Calculated properties

crystal, symmetry, case, measured, theory, remark, V/N [A^3/atom]
GaAlNP, No. 25, -1% strain applied along the [100] axis, -, GGA-PBE, -, 15.4
In2Al2S3Se, Pm, +1.5% biaxial strain in the (010) plane, -, GGA-PBEsol, -, 22.7
Si2CO6, No. 21, -, -, MACE-MPA-0 (machine-learned potential), -, 11.8
hexagonal Gd2O3, No. 164, -, "Gd2O3 (Ia-3): volume = 15.80 Å³/atom (293 K, diffraction)", GGA-PBEsol, -, 13.9
NbOI2, No. 5, -3% strain applied along the [001] axis, -, LDA, doubtful, 25.5
PtNi2, No. 71, -3% strain applied along the [100] axis, -, MEAM (force field), -, 12.2
B2NAs, P-4m2, -, -, MACE-MPA-0+D3(BJ) (machine-learned potential), doubtful: it relaxed to a cell whose proportions differ from the given one's by over 8%, 9.5
GaAlP2, P-4m2, -, -, PW91, -, 21.1
K4PbI6, No. 55, +2% strain applied along the [001] axis, -, GGA-PBEsol, -, 41.0
ZrCoAs, P4/nmm, -, -, RPBE, -, 18.4
Ir2PtNiSi4, No. 6, biaxially strained by -3% in the (100) plane, -, SevenNet-0 (machine-learned potential), -, 13.9
PtIr3Si4, P4mm, -, -, GGA-PBE, -, 14.3
NbSiC2, No. 156, biaxially strained by -1.6% in the (0001) plane, -, PET-OMat-S (machine-learned potential), -, 12.2
LaAlGe, No. 109, -, volume = 23.23 Å³/atom (diffraction), r²SCAN, -, 23.5
HfWO4, No. 47, -, -, PET-OMAD-S (machine-learned potential), -, 11.8
Ca2TiSiO6, P4/mmm, -0.5% uniaxial strain along [110], unstrained Ca2TiSiO6 (Fm-3m): volume = 10.17 Å³/atom (diffraction), rigid-ion Morse (force field), -, 10.5